We ran r2SCAN meta-GGA on Hf3TiAl2C2 (space group P-3m1) (P-3m1 order with 0% unlike pairs) and found that its density of states N(E) averaged over approximately EF ± 0.4 eV is 0.315 states/eV per atom and its energy difference ΔE with respect to the P3m1 ordered configuration is 1.387 meV per atom.
We ran HSE06@PBE on LiOH (space group P4/nmm) (ε = +1.5% along [100], all other strain components zero) and found that its calculated bandgap energy is 6.08 eV.
We ran PW91 on Cd4SSe2Te (space group Pmm2) and found that its calculated lowest direct bandgap is 0.458 eV.
Experiment gives unstrained ZrMo2 (Fd-3m) a volume of 18.36 Å³/atom (diffraction). When C15 ZrMo2 ((001) in-plane biaxial strain of +1.6%) is calculated with DFT (PBEsol), the atomic volume is 18.0 Å3/atom.
When PdAu (space group R-3m) (+1.2% uniaxial strain along [1-100]) is calculated with DFT (PBE) (remark: doubtful: the average over energy may be far from the value at the Fermi level itself, and can even change the other way), the density of states N(E) averaged over approximately EF ± 0.2 eV is 0.664 states/eV per atom.
We ran DFT (PBE) on Ga2AlP3 (space group Cm) and found that its atomic volume is 21.2 Å3/atom.
When Mn8CN (space group Fm-3m) is calculated with DFT (PBE) (remark: doubtful), the density ρ is 7.289 g/cc, the average distance from each atom to its closest neighbor is 2.029 Å, the a is 7.514 Å and the average distance from the Mn site to its first coordination shell is 2.397 Å.
When AlPb2NbO6 (space group Pmm2) (at the lattice parameters of ScPb2NbO6) is calculated with MS2 (remark: doubtful), the directionally averaged hole effective mass (harmonic mean) is 0.681 m_0.
When a sheet of MoSe2 (biaxially strained in plane by +2.25%) is calculated with r2SCAN meta-GGA, the average distance from each atom to its closest neighbor is 2.550 Å, the out-of-plane distance between the outermost atoms is 3.262 Å, the shortest bond length from Mo to its first coordination sphere is 2.550 Å and the maximum distance from Mo to its first-shell neighbors is 2.550 Å.
When KCuO (space group P4/mmm) is calculated with HSE06 hybrid DFT, the calculated bandgap energy is 2.19 eV.
When rutile GeO2 (space group P4_2/mnm) (ε_biax = +2% in the (001) plane, all other strains zero) is calculated with rigid-ion Morse (force field), the strain energy Es is 13.25 meV per atom and the average in-plane stress (tensile positive) is 10.57 GPa.
In experiments on HgTe (F-43m), the volume is 33.50 Å³/atom (diffraction). When rock-salt HgTe (space group Fm-3m) (started as rocksalt) is calculated with DFT (PBEsol), the atomic volume is 27.1 Å3/atom.
When NbW2MoSi8 (space group Cmmm) (+3% biaxial strain in the (100) plane) is calculated with r2SCAN meta-GGA, the average in-plane stress (tensile positive) is 14.36 GPa.
As measured, Nb2O5 (orthorhombic, Pbam) has a band gap of 3.5 eV. When Nb2O5 (space group P2/m) is calculated with PBE0+D3(BJ), the calculated lowest direct bandgap is 4.583 eV.
When MgZnO2 (space group Pm) is calculated with DFT (PBEsol), the a is 5.630 Å, the unit cell dimension b is 3.265 Å, the c is 10.30 Å, the density ρ is 4.270 g/cc, the average distance from each atom to its closest neighbor is 1.968 Å and the lattice angle β of the conventional cell is 90.02 deg.
When BaTiS2H2 (space group Pmm2) is calculated with PET-OMat-S (machine-learned potential) (remark: without LO-TO splitting), the top zone-centre optical mode is 1466 cm^-1.